Computed values

| Compound | Symmetry | System | Functional | Volume [Å³/atom] | experimental value |
|---|---|---|---|---|---|
| Al1 N2 Sc1 | R-3m | (0001)-plane biaxial strain: +3% | r²SCAN-L | 10.3 | - |
| Pb3SnO6 | R-3 | - | DFT-r2SCAN | 14.4 | - |
| Ba1 Mg5 P4 | P-3m1 | +0.75% axial strain in the [1-100] direction | DFT-PBEsol | 21.8 | - |
| Ag1 Cl5 Li4 | R3m | -1% axial strain in the [1-100] direction | DFT-PBEsol | 21.1 | - |
| Rh2Cu3Al3 | P-62m | - | DFT-PBEsol | 13.4 | - |
| S3 Se1 Sn2 | R-3m | (0001)-plane biaxial strain: -2.4% | DFT-r2SCAN | 23.6 | - |
| Mo4 Nb1 Ta1 | P-3m1 | - | DFT-PBEsol | 16.0 | - |
| Hf1 O2 | P42/nmc | (100)-plane biaxial strain: -2.4% | revTPSS | 10.7 | unstrained Hf1 O2 (P21/c): volume 11.53 Å³/atom (diffraction) |
| Cl5 Cr1 Li2 O1 | Cm | - | DFT-PBEsol | 21.8 | - |
| Cd1 Se1 | R3m | -2% axial strain in the [1-100] direction | DFT-HSE06 | 28.8 | unstrained Cd1 Se1 (P63mc): volume 28.05 Å³/atom (diffraction) |
| Ca1 Cd1 Ga3 | F222 | - | DFT-HSE06 | 21.3 | - |
| Cd3 Mg2 Se2 Te4 Zn1 | C2 | - | PET-OMat-S (machine-learned potential) | 32.1 | - |
| B1 Hf5 N4 | I4/m | under an applied pressure of 1.5 GPa | HSEsol | 11.7 | - |
| Ge1 Mg2 O4 | Imma | - | r²SCAN+D3(BJ) | 10.1 | Ge1 Mg2 O4 (Fd-3m): volume 10.01 Å³/atom (diffraction) |
| Pd1 V8 | I4/mmm | under an applied pressure of 1.5 GPa | r²SCAN+SOC | 13.3 | - |
| In1 P4 Sn1 Tl1 Zn1 | I-4 | - | MACE-MPA-0 (machine-learned potential) | 25.2 | - |
| Hf1 Mn1 Ti4 | C2/m | (001)-plane biaxial strain: -3.6% | DFT-HSE06 | 15.8 | - |
| La1 Lu1 O8 V2 | I-4m2 | (001)-plane biaxial strain: -0.5% | DFT-HSE06 | 13.9 | - |
| As1 Ba1 Ru1 | P4/nmm | - | DFT-HSE06 | 28.8 | - |
| Cl6 Cs2 In1 Li1 | P-3m1 | +1.5% axial strain in the [1-100] direction | DFT-PBEsol | 28.3 | unstrained Cl6 Cs2 In1 Li1 (R-3m): volume 28.02 Å³/atom (diffraction) |
| Al3 As2 In1 P2 | R3m | under an applied pressure of 6 GPa | DFT (LDA) | 20.9 | - |
| orthorhombic MgSiN2 | Pna21 | +1.2% uniaxial strain along [100] | DFT-r2SCAN | 10.7 | - |
| P1 Pd1 Zn1 | F-43m | - | DFT-HSE06 | 15.8 | - |
| La2Se3 | C2/c | - | PET-MAD-S 1.6 (machine-learned potential) | 34.5 | - |